Simulation summary

Compound & Space group & Case & experiment & Functional & Result \\
\hline
AgLiTa$_2$Te$_6$ & C2/m & - & - & DFT (PBEsol) & lattice constant a 15.27 Å; lattice constant b 3.658 Å; lattice constant c 8.840 Å; density 8.359 g/cm³; mean distance to the nearest neighbour 2.777 Å; β of the conventional cell 90.86 ° \\
ordered Sn$_{0.2}$Si$_{0.8}$C & R3m & B atom occupying a C lattice site (BC) (site 1 of 5), 20% B substitution & - & DFT (PBEsol) & lattice constant a 3.153 Å; lattice constant c 40.56 Å; mean distance from the doped site to its 4 nearest neighbours 2.136 Å; change in volume per atom 2.083 % \\
ilmenite MgO$_3$Sn & - & - & a = 5.25, c = 14.09 Å (ilmenite, X-ray diffraction) & DFT (PBEsol) & lattice constant a 5.280 Å; lattice constant c 14.11 Å; density 5.588 g/cm³; mean distance to the nearest neighbour 2.044 Å; shortest distance between two atoms 2.040 Å \\
GeLi$_2$O$_3$ & Cmc2$_1$ & Al atom occupying a Ge lattice site (AlGe), sublattice concentration 1/6 & - & r2SCAN meta-GGA & lattice constant a 9.486 Å; lattice constant b 5.480 Å; lattice constant c 4.864 Å; mean distance from the doped site to its 4 nearest neighbours 1.756 Å; change in volume per atom -0.199 % \\
double perovskite AgBr$_6$Cs$_2$In & Fm-3m & - & a = 11 Å (cubic double perovskite, powder, XRD) & r2SCAN meta-GGA & lattice constant a 11.06 Å \\
Ir$_2$O$_8$RuW & Cmmm & - & - & DFT (PBE) & lattice constant a 6.503 Å; lattice constant b 6.642 Å; lattice constant c 6.188 Å \\
Al$_6$As$_3$PSb$_2$ & P1 & - & - & DFT (PBE) & lattice constant a 4.140 Å; lattice constant b 8.297 Å; lattice constant c 9.240 Å \\
Pb5S4Se & Immm & - & - & r2SCAN meta-GGA & lattice constant a 4.252 Å; lattice constant b 6.022 Å; lattice constant c 21.27 Å \\